NbTi2Br6 (#2) / r2SCAN+rVV10 / cell volume per atom: 25 Å^3/atom
CsBH4S4 (#85) / DFT-r2SCAN / cell volume per atom: 19 Å^3/atom
KLaCo4P4 (P4/mmm) / DFT-PBEsol / cell volume per atom: 16 Å^3/atom
LiVB4 (P6/mmm) / DFT-r2SCAN / cell volume per atom: 8 Å^3/atom
Co4EuSrAs4 (#65) / DFT-r2SCAN / cell volume per atom: 18 Å^3/atom
Nb3Ba2RbO10 (#38) / DFT-r2SCAN / cell volume per atom: 15 Å^3/atom
H2SiO (Cmcm) / r2SCAN+D4 / cell volume per atom: 12 Å^3/atom
Pt2Ir2Ta3Sc (#47) / DFT-PBE / cell volume per atom: 16 Å^3/atom
K2AgBiCl6 (Fm-3m) / r2SCAN+rVV10 / cell volume per atom: 30 Å^3/atom
Au2TeS (Pmn21) / r2SCAN+D4 / cell volume per atom: 26 Å^3/atom
HP2O2F3 (#2) / r2SCAN+D4 / cell volume per atom: 15 Å^3/atom
Os2NaKO6 (#74) / DFT-r2SCAN / cell volume per atom: 14 Å^3/atom
Fe5Mn4Mg2Ge9 (#35) / DFT-r2SCAN / cell volume per atom: 14 Å^3/atom
Pb2TlCsF6 (#146) / r2SCAN+rVV10 / cell volume per atom: 20 Å^3/atom
MgO (#109) / r2SCAN+U / cell volume per atom: 10 Å^3/atom; vs expt.: MgO (Fm-3m): volume 9.34 Å³/atom (diffraction)
K5NaO2Br2 (Amm2) / r2SCAN+rVV10 / cell volume per atom: 26 Å^3/atom
Rb2CrVF6 (I4/mmm) / r2SCAN+U / cell volume per atom: 15 Å^3/atom
In2CaS4 (#166) / r2SCAN+rVV10 / cell volume per atom: 26 Å^3/atom; vs expt.: In2CaS4 (Fd-3m): volume 22.33 Å³/atom (diffraction)
KCs2P (#194) / DFT-r2SCAN / cell volume per atom: 42 Å^3/atom
ReMnF6 (#12) / r2SCAN+U / cell volume per atom: 15 Å^3/atom
rhombohedral SnTe / optB86b-vdW / cell volume per atom: 32 Å^3/atom; vs expt.: SnTe (Fm-3m): volume 31.45 Å³/atom (diffraction)
Zn4PtNi3 (#139) / DFT-r2SCAN / cell volume per atom: 12 Å^3/atom
GdCrAlB6 (Imm2) / DFT-PBE / cell volume per atom: 10 Å^3/atom
Li5SbS (I41md) / r2SCAN+rVV10 / cell volume per atom: 17 Å^3/atom
NiLaSi3 (#107) / DFT-r2SCAN / cell volume per atom: 17 Å^3/atom
V3SiO6 (#2) / r2SCAN+U / cell volume per atom: 10 Å^3/atom
ReMn2MgO6 (#146) / r2SCAN+U / cell volume per atom: 11 Å^3/atom
Mn3CaC4 (#215) / DFT-r2SCAN / cell volume per atom: 13 Å^3/atom
Be2BaAs2 (#139), without spin polarization / DFT-PBE / cell volume per atom: 20 Å^3/atom
ZnAu2LaSi (#107) / DFT-r2SCAN / cell volume per atom: 20 Å^3/atom
Al9Au3Zr4 (#155) / DFT-r2SCAN / cell volume per atom: 17 Å^3/atom
Sn2Zr5Te2S10 (#8) / r2SCAN+rVV10 / cell volume per atom: 26 Å^3/atom